First-principles data

monoclinic InLi7O4 (C2/m) by DFT-PBEsol → formation energy -1.4 eV per atom
TiCu (R-3m) by DFT-r2SCAN (remark: doubtful: it includes the strain energy of another functional's geometry) → formation energy 0.2 eV per atom [experimental value: TiCu (P4/nmm): formation enthalpy = -22.25 kJ/mol (calorimetry)]
trigonal CoIr3Ni2Si3 (P3m1) by DFT-r2SCAN (remark: doubtful: it includes the strain energy of another functional's geometry) → formation energy -0.1 eV per atom
monoclinic ordered GaAs0.25Sb0.75 (Cm) by DFT (LDA) (remark: doubtful: it includes the strain energy of another functional's geometry) → formation energy -0.1 eV per atom
orthorhombic GaInAlN3 (Imm2) by MACE-MPA-0 (machine-learned potential) → formation energy -0.2 eV per atom
SrFePb2S6 (I-42m) by DFT-PBEsol (remark: doubtful) → formation energy -0.3 eV per atom
hexagonal PrCr3B3 (P6_3/mmc) by DFT-PBE → formation energy 0.2 eV per atom
monoclinic ordered Cd0.875Hg0.125Te (Cm) by DFT-PBEsol → formation energy -0.3 eV per atom
trigonal MnFe2Ni9 (P-3m1) by PET-OMat-S (machine-learned potential) → formation energy -0.1 eV per atom
rhombohedral LiAgF2 (R-3m) by DFT (LDA) → formation energy -2.1 eV per atom
rhombohedral Pd2Ni5 (R-3m), FM ordering by DFT-PBEsol → formation energy 0.1 eV per atom
YScAlN3 (C2/m) by DFT-PBEsol (remark: doubtful: it includes the strain energy of another functional's geometry) → formation energy -1.6 eV per atom
cubic perovskite barium germanate by PBE+D3(BJ) (remark: doubtful: it includes the strain energy of another functional's geometry) → formation energy -2.2 eV per atom
hexagonal silicon carbide (P6_3/mmc) by SCAN (remark: doubtful: it includes the strain energy of another functional's geometry) → formation energy 0.5 eV per atom [experimental value: SiC (3C, F-43m): formation enthalpy = -62.7 kJ/mol (298 K)]
orthorhombic CaZrPb2Si2 (Imm2) by TPSS (remark: doubtful: it includes the strain energy of another functional's geometry) → formation energy 0.0 eV per atom
rhombohedral InGa4AlN6 (R3) by r2SCAN+D4 → formation energy -0.8 eV per atom
HfTa2NbN4 (P3m1), P3m1 order with 10% unlike pairs by MACE-MPA-0 (machine-learned potential) → formation energy -1.3 eV per atom
tetragonal ordered SnCd0.5Zn0.5O2 (P4/mmm) by DFT-r2SCAN (remark: doubtful: it includes the strain energy of another functional's geometry) → formation energy -0.9 eV per atom
ZrSe2 (I41/amd) by MACE-MPA-0 (machine-learned potential) (remark: doubtful: it includes the strain energy of another functional's geometry) → formation energy -1.2 eV per atom
CdHgZn3Te5 (Cm) by DFT-PBEsol → formation energy -0.3 eV per atom
rhombohedral Sn5Ge4Pb (R3m) by r2SCAN+SOC (remark: doubtful: it includes the strain energy of another functional's geometry) → formation energy 0.1 eV per atom
tetragonal Ca2TiVO6 (P4/mmm) by SCAN (remark: doubtful: it includes the strain energy of another functional's geometry) → formation energy -3.2 eV per atom
tetragonal Cs2FeF4 (I4/mmm) by PBE+U → formation energy -2.8 eV per atom
orthorhombic TiNbCo4Al2 (Pmm2) by RPBE (remark: doubtful: it includes the strain energy of another functional's geometry) → formation energy -0.2 eV per atom